Simulation summary

Formula & Space group & Case & observed & Theory & Remark & Ionization potential [eV] \\
\hline
orthorhombic Li3ClI2 & Imm2 & (100) surface plane, 8.6 Å thick layer & - & HSE12s & - & 7.28 \\
monoclinic MgSnSi2O6 & C2/c & (001) surface plane, 5.1 Å thick layer & - & HISS & - & 7.84 \\
monoclinic CsRbIn2O2 & Cm & (010) surface plane, 7.1 Å thick layer & - & HSE03+SOC & doubtful: the cells may differ in a second way, such as a distortion that only some of them made, so their differences needn't come from the stated change & 3.50 \\
trigonal Mg2VI6 & P-31m & 2D form, number of layers: 2 & - & rVV10 & - & 4.97 \\
monoclinic Ga3AlSeTe5 & Cm & (010) surface plane, 6.2 Å thick layer & - & DFT-LDA & - & 5.30 \\
tetragonal ordered GaAs0.4Sb0.6 & I-4m2 & (100) surface plane, 6.3 Å thick layer & - & r²SCAN & - & 4.80 \\
delta-GaSe & P63mc & sheet, 2 layers & GaSe (P-6m2): ionisation energy = 5.4 eV (ultraviolet photoemission in ultrahigh vacuum) & r²SCAN+rVV10 & - & 5.73 \\
SC16 GaAs & Pa-3 & (001) surface, 3.5 Å film & GaAs (F-43m): ionisation energy = 5.4 eV ((001) face, c(2x8) reconstruction, corrected value, ultraviolet photoemission) & r²SCAN & - & 5.71 \\
GaMoO4F & P4/nmm & (100) surface, 16.9 Å film & - & SCAN+rVV10 & - & 8.38 \\
monoclinic ZrSn2S2Se4 & C2/m & 2D form, number of layers: 2 & - & r²SCAN+rVV10 & - & 6.22 \\
Mo4Te5Se2S & - & sheet & - & WC & doubtful & 5.01 \\
monoclinic ordered Sn0.2Ge0.4Si0.4 & C2/m & (100) surface plane, H-terminated 10.1 Å slab & - & N12 & - & 4.33 \\